Simulation summary

In the lab, GaP (P63mc) shows a band gap of 2.19 eV (nanostructure, film, 10 K, photoluminescence excitation). PBEsol predicts that wurtzite gallium phosphide (space group P63mc, No. 186) has a calculated VBM–CBM gap of 1.3 eV.